We ran LDA on Ge3Si2Sn (space group No. 119) and found that its bulk modulus B_0 is 74 GPa. When Al3As6GaIn2 (space group No. 156) is calculated with PBE, the bulk modulus B_0 is 59 GPa. When Ce2LuO6Y (space group No. 156) is calculated with SevenNet-l3i5 (machine-learned potential), the bulk modulus B_0 is 119 GPa. When ordered Cd0.5Hg0.5Te (space group No. 123) is calculated with MACE-MPA-0 (machine-learned potential), the bulk modulus B_0 is 42 GPa. We ran vdW-DF on cubic lead(II) titanate (space group No. 221) and found that its bulk modulus B_0 is 165 GPa. In experiments on PbTiO3 (P4mm), the bulk modulus is 81.56 GPa. We ran PBEsol on ordered GaP0.25As0.5Sb0.25 (space group No. 8) and found that its bulk modulus B_0 is 65 GPa. We ran PET-OMat-S (machine-learned potential) on CN4Nb4Ti (space group No. 160) and found that its bulk modulus B_0 is 273 GPa. When CNbPV (space group No. 187) is calculated with PET-MAD-S 1.6 (machine-learned potential), the bulk modulus B_0 is 222 GPa. When zinc tin nitride (ZnSnN2) (space group No. 156) is calculated with PBEsol, the bulk modulus B_0 is 141 GPa. We ran PBE+D3(BJ) on fcc copper and found that its bulk modulus B_0 is 158 GPa. In the lab, it shows a bulk modulus of 140 GPa (fcc). We ran r2SCAN on cubic perovskite strontium tin oxide and found that its bulk modulus B_0 is 171 GPa. When FeMnNi5Pd (space group No. 71) is calculated with MACE-MPA-0 (machine-learned potential), the bulk modulus B_0 is 193 GPa. When C4Si3Ti (space group No. 156) is calculated with SevenNet-0 (machine-learned potential), the bulk modulus B_0 is 201 GPa. We ran PET-OMat-S (machine-learned potential) on C2GeTa (space group No. 156) and found that its bulk modulus B_0 is 177 GPa. When B2 ruthenium monoaluminide (space group No. 221) is calculated with LDA, the bulk modulus B_0 is 231 GPa. As measured, it has a bulk modulus of 208 GPa (polycrystal, experimental column of Table 8). We ran PET-OMat-S (machine-learned potential) on FeMnNiPt (space group No. 65) and found that its bulk modulus B_0 is 69 GPa.